We ran DFT (PBE) on the Pd_Pt defect in trigonal Al3CuPt in No. 156 (+2% biaxial strain in the (0001) plane, 1/9 doping) (remark: doubtful) and found that its near-Fermi-level density of states (DOS, window half-width ≈ 0.4 eV) is 0.242 states/eV per atom.

We ran DFT-LDA on the monoclinic ordered W0.5Mo0.5Si2(100) surface in No. 12 (11.7 Å thin film) and found that its ⟨d_NN⟩ is 2.537 Å, its film thickness (nucleus to nucleus) is 10.18 Å and its minimum nearest-neighbour distance is 2.494 Å.

When hexagonal MoSeTe in No. 186 is calculated with DFT (r2SCAN), the calculated E_gap is 0.66 eV.

When the neutral Va_B defect in hexagonal TiTaB4 in No. 191 (24-site supercell, all Δμ = 0 relative to the elemental phases) is calculated with SevenNet-l3i5 (machine-learned potential), the energy of formation is 1.16 eV.

When a freestanding sheet of monoclinic ordered GeS0.5Se0.5 in No. 11 (number of layers: 1) is calculated with rev-vdW-DF2, the conduction band minimum below the vacuum level is 3.50 eV.

When the (001) surface of γ-SnF2 in P41212 (8.2 Å film) is calculated with DFT (PBE), the calculated E_gap is 3.74 eV.

When the t-zirconium oxide(100) surface (7.2 Å thin film) is calculated with DFT (PBEsol), the E_vac − E_VBM is 5.90 eV.

We ran DFT (PBE) on orthorhombic Be6P2BiAs in No. 42 and found that its calculated E_gap is 0.00 eV.

When orthorhombic TlYGe in No. 63 is calculated with DFT (PBE), the calculated E_gap is 0.00 eV.

When LiHg (Pm-3m) is measured, the volume is 17.76 Å³/atom (diffraction). When CsCl-type LiHg in Pm-3m is calculated with DFT (PBEsol), the volume is 17.3 Å³ per atom.

When the Au_Cu defect in trigonal Al3CuCo in No. 156 (1/6 substitution) is calculated with DFT (PBE), the near-Fermi-level density of states (DOS, window half-width ≈ 0.4 eV) is 0.309 states/eV per atom.

We ran DFT (PBEsol) on the Al_Hg defect in rhombohedral ordered Mg0.5Hg0.5S in No. 160 (+1.5% (0001) biaxial strain ({111} of the parent cubic lattice), 1 out of 7 replaced) and found that its substitution energy E_sub is -1.47 eV.

When the orthorhombic nickel monogermanide(010) surface in No. 62 (5.2 Å thin film) is calculated with DFT (r2SCAN) (remark: doubtful: it includes the strain energy of another functional's geometry), the E_surf is 1.52 J/m².

When the Cl_O defect in spinel Ti2LiO4 (6.25% Cl doping) is calculated with DFT (PBEsol), the near-Fermi-level density of states (DOS, window half-width ≈ 0.4 eV) is 0.421 states/eV per atom.

Experiment gives SiC (51-layer polytype, R3m) a volume of 10.34 Å³/atom (diffraction). When 4H-carborundum is calculated with PET-MAD-S 1.6+D3(BJ) (machine-learned potential), the volume is 10.2 Å³ per atom.

When orthorhombic hafnium diboride in No. 65 is calculated with DFT (r2SCAN), the near-Fermi-level density of states (DOS, window half-width ≈ 0.4 eV) is 0.087 states/eV per atom.

When a freestanding sheet of 1T-platinum(IV) selenide (number of layers: 1) is calculated with DFT (PBE), the conduction band minimum below the vacuum level is 4.29 eV.

When the neutral H_i defect in tetragonal TiHf2C3 in No. 139 (30 atoms per supercell) is calculated with BLYP, the near-Fermi-level density of states (DOS, window half-width ≈ 0.4 eV) is 0.160 states/eV per atom.

Experiment gives KH2N (P21/m) a volume of 13.86 Å³/atom (diffraction). When monoclinic KH2N in P21/m is calculated with DFT (PBE), the volume is 14.0 Å³ per atom.

When Ti2PBr in P-6m2 is calculated with SevenNet-l3i5 (machine-learned potential), the elastic stiffness constant C44 is 106.7 GPa, the polycrystalline Poisson's ratio ν (Hill average) is 0.110, the polycrystalline longitudinal sound velocity is 5.865 km/s, the S-wave velocity of the polycrystalline material is 3.882 km/s and the Debye temperature from elastic constants is 495.3 K.

In experiments on Mn2LaSi2 (I4/mmm), the saturation moment per atom is 0.616 μB (ThCr2Si2 type, powder, 4.2 K, at 20 kOe, Faraday method). We ran DFT (r2SCAN) on tetragonal Mn2LaSi2 in No. 139 and found that its total magnetic moment per atom is 0.82 Bohr magnetons per atom.

As measured, TeO3 (R-3c) has a formation enthalpy of -348 kJ/mol (298 K). When orthorhombic tellurium(VI) oxide in No. 62 is calculated with PBE+D3(BJ) (remark: doubtful: it includes the strain energy of another functional's geometry), the formation energy per atom is -0.58 eV atom⁻¹.

We ran DFT (PBE) on the (11-20) surface of LiCuHBr in R3m (3.8 Å film) and found that its E_surf is 0.04 J/m².

We ran DFT (PBEsol) on the neutral O_i defect in monoclinic Zn4CdMgO6 in No. 8 (24-site supercell, all Δμ = 0 relative to the elemental phases) and found that its energy of formation is 1.57 eV.

We ran DFT (PBE) on monoclinic WHfO4 in No. 4 and found that its volume is 11.1 Å³ per atom.

Experimentally, bulk GaN (P63mc) has a band gap of 3.44 eV (direct). We ran revPBE+D3(BJ) on the wurtzite gallium(III) nitride(10-10) surface (5.5 Å thin film) and found that its calculated E_gap is 2.12 eV.

In experiments on bulk BaPtSi3 (BaNiSn3 type, I4mm), the band gap is 0 eV (a metal, no gap). When the (100) surface of BaPtSi3 in I4mm (8.8 Å film) is calculated with AM05, the calculated E_gap is 0.00 eV.

When the monoclinic InSc5N6(100) surface in No. 12 (20.5 Å thin film) is calculated with PET-OMAD-S+D3(BJ) (machine-learned potential), the E_surf is 1.99 J/m².

We ran PW91 on a thin film exposing the (010) face of NiCoSi2 (thickness ≈ 12 Å, indices referred to the ordered cell) and found that its calculated E_gap is 0.00 eV.

We ran DFT (PBE) on Sb substituting for Se in CdHgSeTe in R3m (1 in 7) (remark: doubtful: it includes the strain energy of another functional's geometry) and found that its substitution energy E_sub is 1.24 eV.

We ran DFT (PBE) on cubic Ni20Fe3B6 in No. 225 and found that its largest single-site spin moment (m_max) is 3.134 μ_B.

When a neutral P vacancy in In2GaPAs2 in P3m1 (24-atom cell, from the pure elements) is calculated with PBE+D4 (remark: doubtful: it includes the strain energy of another functional's geometry), the energy of formation is 2.14 eV.